First-principles data

Q: What does AM05 give for GeTiO3 (P4mm)?
A: The volume is 12.7 Å³/atom.

Task: estimate the TM result for MgGeN2 (R-3m) (-0.5% uniaxial strain along [1-100]).
Answer: volume 9.4 Å³/atom

Q: What does Vashishta (force field) give for wurtzite indium(III) phosphide (P63mc) (biaxial ε∥ = -0.8%, (10-10) plane)?
A: The volume is 25.6 Å³/atom.
Experimentally, unstrained InP (F-43m) has a volume of 25.41 Å³/atom (diffraction).

Q: What does r²SCAN+D3(BJ) give for C5H4N2Se2 (P21/m) (at 1 GPa)?
A: The volume is 11.2 Å³/atom.

Q: What does MACE-MPA-0 (machine-learned potential) give for As3 In4 Na4 P1 (P1)?
A: The volume is 27.5 Å³/atom.

Q: What does r²SCAN0 give for Ba1 Mg1 O2 (P4/nmm)?
A: The volume is 14.8 Å³/atom.

Q: What does DFT (PBEsol) give for ordered Ba0.5Sr0.5Ga (P-1) (ordering with P-1 symmetry, 67% of pairs unlike) (remark: doubtful: the cells may differ in a second way, such as a distortion that only some of them made, so their differences needn't come from the stated change)?
A: The volume is 35.6 Å³/atom.

Task: estimate the DFT (PBEsol) result for ordered NaBr0.5I0.5 (R-3m).
Answer: volume 29.2 Å³/atom

Task: estimate the DFT (PBEsol) result for Cd2 Mg1 S5 Sn2 (R-3m).
Answer: volume 20.9 Å³/atom

Task: estimate the r²SCAN+rVV10 result for S1 Se3 Ti1 Zr1 (Pm) (uniaxial strain ε = +1.5% along [001]).
Answer: volume 23.4 Å³/atom

Q: What does DFT-LDA give for B1 V2 (I4/mcm)?
A: The volume is 10.0 Å³/atom.

Q: What does DFT-LDA give for Hf1 S2 Se2 Ta1 (P-3m1)?
A: The volume is 20.4 Å³/atom.

Task: estimate the BEEF-vdW result for Co1 H6 Na1 Rb2 (P-3m1).
Answer: volume 17.2 Å³/atom

Q: What does PET-MAD-S 1.6+D3(BJ) (machine-learned potential) give for Cd2 Pb2 S1 Se3 (Cm) (at 4.5 GPa)?
A: The volume is 23.3 Å³/atom.

Q: What does r2SCAN meta-GGA give for rhombohedral vanadium trioxide?
A: The volume is 10.1 Å³/atom.
Experiment gives V2O3 (R-3c) a volume of 9.91 Å³/atom (diffraction).

Q: What does r²SCAN+D3(BJ) give for niobium disulphide (NbS2) (P-6m2)?
A: The volume is 20.9 Å³/atom.

Task: estimate the PET-OMat-S (machine-learned potential) result for Se4 Sn1 Ta2 (Imm2).
Answer: volume 24.3 Å³/atom

Task: estimate the r2SCAN meta-GGA result for Al5 Ru1 (P-3m1).
Answer: volume 15.3 Å³/atom

Q: What does DFT-LDA give for Ag3 Nb1 (P4/nmm) (uniaxial strain ε = -1.5% along [001])?
A: The volume is 16.2 Å³/atom.

Task: estimate the DFT (PBEsol) result for calcium tin oxide (CaSnO3) (P4/mbm).
Answer: volume 12.6 Å³/atom
In experiments on CaSnO3 (Pm-3m), the volume is 10.97 Å³/atom (diffraction).

Task: estimate the MACE-MPA-0+D3(BJ) (machine-learned potential) result for CaBiSe2Br (C2/m) (+0.75% biaxial strain in the (001) plane).
Answer: volume 29.6 Å³/atom

Task: estimate the DFT (PBEsol) result for SrPtGa2Si (I4mm) (at 5 GPa).
Answer: volume 18.4 Å³/atom

Task: estimate the TM result for Nb3 Pt2 W3 (Pmm2).
Answer: volume 16.3 Å³/atom

Task: estimate the DFT (PBEsol) result for Ca4 S1 Sb2 (I4/mmm).
Answer: volume 30.1 Å³/atom

Q: What does DFT (PBEsol) give for Co1 Fe2 Pt3 (Cmmm) (at 10 GPa)?
A: The volume is 12.8 Å³/atom.

Q: What does PET-OMAD-S (machine-learned potential) give for Au1 Ge3 Sr1 (I4mm)?
A: The volume is 21.2 Å³/atom.

Q: What does EAM (force field) give for Ag1 Pt6 Zr1 (Cmmm) (P4/mmm site ordering)?
A: The volume is 16.1 Å³/atom.

Q: What does rev-vdW-DF2 give for Mo1 Nb2 S8 Ta1 (Pmm2) (at 0.5 GPa)?
A: The volume is 18.8 Å³/atom.

Q: What does r2SCAN meta-GGA give for Li7 O6 Ta1 (R3)?
A: The volume is 9.1 Å³/atom.

Task: estimate the r2SCAN meta-GGA result for Co2 Ge3 Zr1 (I4/mmm) (biaxial ε∥ = -2%, (001) plane).
Answer: volume 14.8 Å³/atom

Task: estimate the MACE-MPA-0 (machine-learned potential) result for As3 La4 P1 Pd2 Pt2 (C2).
Answer: volume 22.5 Å³/atom

Task: estimate the WC result for Mg4ZnTe5 (R-3m).
Answer: volume 25.4 Å³/atom